Computed values

Q: What does revPBE+D3 give for delafossite GaCuO₂ (remark: without LO-TO splitting)?
A: The highest-frequency Γ mode without LO–TO splitting is 699 1/cm.
As measured, GaCuO2 (R-3m) has a highest zone-centre phonon of 729 cm⁻¹ (rhombohedral delafossite, Raman spectroscopy).

Task: estimate the r2SCAN+D4 result for Al2W3O12 (Pbcn) (remark: without LO-TO splitting).
Answer: highest-frequency Γ mode without LO–TO splitting 1062 1/cm

Q: What does PBEsol, harmonic, on the crystal relaxed again in that give for sulvanite (VCu₃S₄) (remark: without LO-TO splitting)?
A: The highest-frequency Γ mode without LO–TO splitting is 451 1/cm.

Q: What does r2SCAN0 give for wurtzite ZnO (P63mc) (remark: without LO-TO splitting)?
A: The highest-frequency Γ mode without LO–TO splitting is 572 1/cm.
As measured, ZnO (P63mc) has a highest zone-centre phonon of 552 cm⁻¹ (the silent B1 mode, at 10 K, by inelastic neutron scattering, on a single crystal).

Task: estimate the r2SCAN-L result for rock-salt YbS (Fm-3m) (remark: without LO-TO splitting).
Answer: highest-frequency Γ mode without LO–TO splitting 222 1/cm
In the lab, it shows a zone-centre TO phonon of 199 cm⁻¹ (IR).

Task: estimate the vdW-DF3-opt2 result for CuAs₂O₄ (P4₂/mbc) (remark: without LO-TO splitting).
Answer: highest-frequency Γ mode without LO–TO splitting 733 1/cm
In experiments on it, the highest zone-centre phonon is 806.4 cm⁻¹ (tetragonal trippkeite (schafarzikite type), 295 K, Raman spectroscopy).

Q: What does r2SCAN give for SnCu₂S₃ (Cc) (remark: without LO-TO splitting)?
A: The highest-frequency Γ mode without LO–TO splitting is 354 1/cm.

Q: What does r2SCAN, harmonic give for ZrRb₂F₆ (P3̄m1) (remark: without LO-TO splitting)?
A: The highest-frequency Γ mode without LO–TO splitting is 577 1/cm.